Computed values

- Pd5NiGe3 [Amm2, No. 38], under uniaxial strain of +2.4% in the [010] direction: PBEsol lattice constant a 3.335 Å, lattice parameter b 11.69 Å, c 6.586 Å, mass per unit volume 10.46 g/cc, mean distance to the closest neighbouring atom 2.466 Å, shortest Ge–neighbor distance in the first coordination shell 2.380 Å
- TiNbCo6 [P4/mmm, No. 123], under uniaxial strain of -2% in the [001] direction: PBEsol lattice constant a 3.582 Å, c 6.949 Å, mass per unit volume 9.205 g/cc, mean distance to the closest neighbouring atom 2.484 Å, shortest Ti–neighbor distance in the first coordination shell 2.474 Å, longest Ti bond length in the first coordination shell 2.533 Å
- manganese monotelluride (MnTe) [Fm-3m, No. 225]: PBEsol (remark: not the ground state) lattice constant a 5.590 Å, mass per unit volume 6.940 g/cc, mean distance to the closest neighbouring atom 2.795 Å, shortest Te–neighbor distance in the first coordination shell 2.795 Å, longest Te bond length in the first coordination shell 2.795 Å; vs measured: MnTe (hexagonal, P63/mmc): density 6.2 g/cm³
- GaAlO3 [R3m, No. 160], ε_biax = +2% in the (0001) plane: PBEsol lattice constant a 3.149 Å, c 34.84 Å, mass per unit volume 4.819 g/cc, mean distance to the closest neighbouring atom 1.918 Å, shortest O–neighbor distance in the first coordination shell 1.818 Å, longest O bond length in the first coordination shell 2.071 Å
- Ta2Nb2AsP3 [C2, No. 5]: LDA lattice constant a 4.713 Å, lattice parameter b 11.32 Å, c 4.712 Å, mass per unit volume 9.455 g/cc, mean distance to the closest neighbouring atom 2.513 Å, β (conventional cell) 90.20 deg
- ReMoO6 [P4/mmm, No. 123], ε_biax = -2% in the (001) plane: LDA lattice constant a 5.187 Å, c 3.752 Å, mass per unit volume 6.221 g/cc, mean distance to the closest neighbouring atom 1.835 Å, longest Re bond length in the first coordination shell 1.876 Å, strain perpendicular to the (001) plane 0.332 %
- CdSb-type zinc monoantimonide, external pressure of 2 GPa: PBEsol lattice constant a 6.082 Å, lattice parameter b 7.608 Å, c 7.968 Å, mass per unit volume 6.743 g/cc, mean distance to the closest neighbouring atom 2.610 Å, shortest Sb–neighbor distance in the first coordination shell 2.610 Å; vs measured: ZnSb (Pbca) at ambient pressure: density 6.33 g/cm³ (300 K); ZnSb (orthorhombic ZnSb, Pbca): a = 6.162 Å (single crystal, 9 K, single-crystal XRD, on the paper's own axes)
- NiAs-type niobium(II) sulfide [P6_3/mmc, No. 194], ε_biax = +2% in the (0001) plane: r2SCAN lattice constant a 3.361 Å, c 6.528 Å, mass per unit volume 6.500 g/cc, mean distance to the closest neighbouring atom 2.535 Å, shortest Nb–neighbor distance in the first coordination shell 2.535 Å, longest Nb bond length in the first coordination shell 2.535 Å; vs measured: unstrained NbS (NiAs type, P63/mmc): a = 3.32, c = 6.46 Å
- Ga3AlO6 [Cm, No. 8], external pressure of 2 GPa: PBE lattice constant a 12.31 Å, lattice parameter b 3.046 Å, c 5.806 Å, mass per unit volume 5.211 g/cc, mean distance to the closest neighbouring atom 1.847 Å, shortest Al–neighbor distance in the first coordination shell 1.786 Å
- InGaP2 [P6_3mc, No. 186], external pressure of 2 GPa: PBEsol lattice constant a 3.854 Å, c 12.78 Å, mass per unit volume 4.978 g/cc, mean distance to the closest neighbouring atom 2.382 Å, d_avg (P site to first-shell neighbours) 2.432 Å
- Rb2Sn2Cl3I3 [Pmmm, No. 47]: PBE lattice constant a 5.523 Å, lattice parameter b 6.041 Å, c 12.66 Å, mass per unit volume 3.521 g/cc, mean distance to the closest neighbouring atom 3.125 Å, shortest Rb–neighbor distance in the first coordination shell 3.954 Å
- In2PSb [R3m, No. 160], external pressure of 8 GPa: PBE lattice constant a 4.247 Å, c 21.04 Å, mass per unit volume 5.796 g/cc, mean distance to the closest neighbouring atom 2.550 Å, shortest P–neighbor distance in the first coordination shell 2.482 Å, longest P bond length in the first coordination shell 2.547 Å
- Ga2Se2Te [R3m, No. 160]: PBE+D3(BJ) lattice constant a 3.755 Å, c 28.29 Å, mass per unit volume 6.128 g/cc, mean distance to the closest neighbouring atom 2.629 Å
- TiWO5 [I4mm, No. 107]: PBE lattice constant a 5.163 Å, c 9.281 Å, mass per unit volume 4.184 g/cc, mean distance to the closest neighbouring atom 1.856 Å, shortest Ti–neighbor distance in the first coordination shell 1.884 Å, longest Ti bond length in the first coordination shell 1.901 Å
- ZnIn2SnO6 [P-6m2, No. 187]: PBE lattice constant a 3.552 Å, c 12.09 Å, mass per unit volume 6.404 g/cc, mean distance to the closest neighbouring atom 2.067 Å
- Na3BaLuSe4 [P-43m, No. 215]: PBEsol lattice constant a 6.643 Å, mass per unit volume 3.950 g/cc, mean distance to the closest neighbouring atom 2.815 Å, shortest Se–neighbor distance in the first coordination shell 2.687 Å, longest Se bond length in the first coordination shell 3.066 Å
- BaSrHf2O6 [P4/mmm, No. 123], ε_biax = -1.5% in the (001) plane: PBEsol lattice constant a 5.759 Å, c 4.161 Å, mass per unit volume 8.156 g/cc, mean distance to the closest neighbouring atom 2.214 Å, shortest Sr–neighbor distance in the first coordination shell 2.880 Å, longest Sr bond length in the first coordination shell 2.894 Å
- Fe3C2 [I4/mmm]: PBE lattice constant a 2.814 Å, c 11.61 Å, mass per unit volume 6.920 g/cc, mean distance to the closest neighbouring atom 1.891 Å, shortest Fe–neighbor distance in the first coordination shell 1.867 Å, longest Fe bond length in the first coordination shell 1.995 Å
- KAgBr2 [P-3m1, No. 164], external pressure of 1 GPa: r2SCAN lattice constant a 4.239 Å, c 7.288 Å, mass per unit volume 4.490 g/cc, mean distance to the closest neighbouring atom 2.981 Å, shortest K–neighbor distance in the first coordination shell 3.213 Å, longest K bond length in the first coordination shell 3.644 Å
- Ag2NiSn [Pm, No. 6], ε_biax = +0.75% in the (001) plane: PBEsol lattice constant a 5.232 Å, lattice parameter b 4.479 Å, c 5.602 Å, mass per unit volume 9.947 g/cc, mean distance to the closest neighbouring atom 2.685 Å, shortest Sn–neighbor distance in the first coordination shell 2.619 Å
- GaAl2N3 [Cm, No. 8], Cm-ordered, unlike-pair fraction 44%: PBEsol lattice constant a 11.48 Å, lattice parameter b 3.136 Å, c 7.419 Å, mass per unit volume 4.261 g/cc, mean distance to the closest neighbouring atom 1.899 Å, β (conventional cell) 104.8 deg
- Mg2AlNbO6 [R3, No. 146], R3-ordered, unlike-pair fraction 46%: PBE lattice constant a 5.091 Å, c 14.01 Å, mass per unit volume 4.191 g/cc, mean distance to the closest neighbouring atom 1.931 Å
- Mg3ZnO4 [P4/mmm], -1.2% uniaxial strain along [001]: PBE lattice constant a 3.033 Å, c 8.435 Å, mass per unit volume 4.329 g/cc, mean distance to the closest neighbouring atom 2.101 Å, shortest O–neighbor distance in the first coordination shell 2.083 Å, longest O bond length in the first coordination shell 2.145 Å
- Sr2Zr2Ni3O8 [I4/mmm, No. 139]: PBEsol lattice constant a 3.803 Å, c 26.00 Å, mass per unit volume 5.844 g/cc, mean distance to the closest neighbouring atom 2.057 Å